At the r2SCAN+rVV10 level, HgTeSe2 (C2/m) shows a formation energy per atom of -0.12 eV per atom.
At the r2SCAN+rVV10 level, orthorhombic Hf3Zn5 (Cmcm, No. 63) shows a current spin polarization (I_maj − I_min)/(I_maj + I_min) of 0.00 %, an RMS Fermi velocity vF,rms of 3.83 10⁵ m/s, a smallest principal plasma frequency of 3.26 eV, a ρλ figure of merit of 17.0 10⁻¹⁶ Ω m², a best-axis resistivity scaling figure of merit ρ0 × λ of 15.4 10⁻¹⁶ Ω m² and a resistivity × electron MFP, worst axis of 18.7 10⁻¹⁶ Ω m².
According to r²SCAN, Rh2TiSn (I4/mmm) has a shear modulus of elasticity of 77 GPa and a modulus of elasticity of 206 GPa.
According to r2SCAN+U, monoclinic AlO9V3 (C2/c, No. 15) has a compression modulus of 49 GPa.
At the r²SCAN level, a (201) slab of tetragonal MoSi2Zr2 (P4/mbm, No. 127) shows a γ_surf of 2.18 J/m².
In experiments on CaMoO4 (I41/a), the volume is 12.99 Å³/atom (298 K, diffraction). According to r²SCAN, powellite (CaMoO4) has an average volume per atom of 12.9 Å³ per atom.
According to r2SCAN+DMFT at 600 K with a fixed double counting, paramagnetic, with an assumed rate for phonons, orthorhombic Mn3Os13 (Amm2, No. 38) (remark: with mostly assumed scattering) has a DMFT resistivity at 600 K of 15 μΩ cm.
According to r2SCAN, for one domain at 0 K, tetragonal MnS4Zn3 (I-42m, No. 121) has an abs(d33) of 0.0 pC/N.
According to r2SCAN+rVV10, RbBiO2 (C2/c) has a magnetic moment of 0.00 μ_B/atom.
At the HSE level, triclinic CuInS5Zn3 (P1, No. 1) shows a calculated direct band gap of 2.22 eV.
According to perturbation theory (r2SCAN), tetragonal AlInLi2Se4 (I-4, No. 82) has an ε∞ (AMSET input) of 5.0.
According to isotropic Eliashberg theory in r2SCAN, CaTiAs2 (R-3m) has an isotropic Eliashberg Tc (r2SCAN, SOC-corrected where applicable) of 0.0 K.
According to HSE, tetragonal BiCa2F (P4/nmm, No. 129) has a calculated band gap of 1.48 eV.
At the r²SCAN level, tetragonal Ir5La8Ni (I-4, No. 82) shows a formation energy per atom of -0.69 eV per atom.
According to the Bethe-Salpeter equation for an X-ray absorption spectrum (on r2SCAN's bands), orthorhombic Al5As3S3 (Pmm2, No. 25) (remark: at one of S's 2 sites) has a σ_abs at the first S K-edge XAS peak (BSE) of 0.28 Mb.
At the r²SCAN level, tetragonal Ag2HgSnTe4 (I-4, No. 82) (carriers: holes, per-atom: 0.1) shows a superconducting Tc at 0.1 holes/atom (r2SCAN) of 0.0 K, an anisotropic Tc at a doping of 0.1 holes per atom (r2SCAN) of 0.0 K, a r2SCAN λep at a hole doping of 0.1 h⁺/atom of 0.27 and an ω_log (r2SCAN, 0.1 holes/atom) of 5.2 meV.
According to r2SCAN+U, tetragonal FeO6SbTi (P42nm, No. 102) has a formation energy per atom of -2.22 eV per atom.
Experimentally, NiSi (Pnma) has a Young's modulus of 132 GPa (average for polycrystalline thin film). According to GGA-PBEsol, B20 NiSi (P213) has a shear modulus of elasticity of 45 GPa and a modulus of elasticity of 125 GPa.
At the r²SCAN level, trigonal K2Mg2O7Si2 (P-31m, No. 162) shows a compression modulus of 122 GPa.
According to Boltzmann equation in r2SCAN+rVV10, with Sr's mass set to 40.1, rhombohedral AsClSr2 (R-3m, No. 166) (temperature: 300, mass of: Sr, mass: 40.1) has an average lattice thermal conductivity at room temperature (BTE, r2SCAN) with the atomic mass of one element changed of 1.93 W/mK, a largest eigenvalue of κ_lat (r2SCAN, phonon BTE, T = 300 K, one element's mass altered) of 2.18 W/mK, a smallest principal component of the lattice thermal conductivity tensor at room temperature from the Boltzmann transport equation with r²SCAN and a modified mass for one element of 1.43 W/mK, a κL,max/κL,min at room temperature (r²SCAN, BTE, mass of one element modified) of 1.53, an isotopically pure average lattice thermal conductivity at room temperature (r2SCAN, BTE, one element's mass changed) of 1.94 W/mK and an average frequency-normalised phonon broadening at room temperature from Boltzmann transport in r2SCAN with a modified mass for one element of 3.61 %.
At the HSE level, rhombohedral ordered Hg0.2Cd0.8Te (R3m, No. 160) (temperature: 300) shows a HSE06 lattice thermal conductivity κ_lat in the c direction at room temperature from the phonon Boltzmann equation of 1.98 W/mK.
According to r²SCAN, a (011) slab of monoclinic Mg2Na2O3 (P21/c, No. 14) has a γ_surf of 1.05 J/m².
At the r2SCAN+rVV10 level, tetragonal Ni2Sc3 (P4/mbm, No. 127) shows a mass per unit volume of 4.76 g/cc, an energy relative to competing phases of 48 meV/atom, an E_coh of 4.83 eV per atom and an electronic density of states at the Fermi level N(EF) of 0.72 per eV per atom.
According to r2SCAN, for the best-conducting or the mean polarisation, rhombohedral Fe8Ga (R-3, No. 148) (remark: above a zero of ε1 at 2.82 eV that is too damped to count) has a lowest plasmon energy (best-conducting or mean polarization) of 16.26 eV.
At the r2SCAN+DMFT at 600 K with no U on the anions, paramagnetic, from the conductivity under 0.5 eV level, tetragonal N4OTi8 (P-4m2, No. 115) shows a plasma energy ħω_p from σ1(ω) below 0.5 eV in dynamical mean-field theory of 3.96 eV.
At the HSE level, SrZr5O11 (Cmcm) shows a calculated direct band gap of 5.49 eV and a calculated energy gap including spin-orbit interaction of 5.40 eV.
As measured, Ba0.25Sr0.75TiO3 (alloy, Pm-3m) has a band gap of 3.4 eV (film, UV-vis spectrophotometry). According to r2SCANh, tetragonal BaO12Sr3Ti4 (P4/mmm, No. 123) has a calculated band gap of 3.07 eV.
At the r²SCAN level, rhombohedral Li2O11Ta4 (R-3c, No. 167) shows a formation energy per atom of -2.98 eV per atom.
According to r2SCAN+rVV10, monoclinic ordered InSe0.75S0.25 (Cm, No. 8) has a magnetic moment of 0.00 μ_B/atom.
At the r²SCAN level, the (01-12) surface of Pt2Au (P-3m1) shows a γ_surf of 1.45 J/m².
At the HSE level, triclinic Cu2Se2SnTe2Zn (P1, No. 1) shows a calculated band gap of 0.76 eV.
At the r2SCAN+DMFT at 600 K with a fixed double counting level, orthorhombic Ga2Mn5Si (Cmcm, No. 63) (double counting: fixed, bands: r2scan, kelvin: 600) shows a resistivity change with the assumed scattering rate scaled by 0.1 of 2 %, a DMFT-calculated S²/ρ in the PM phase at 600 K of 0.2 μW/(cm K²) and a DMFT-calculated κel at 600 K of 7.11 W/mK.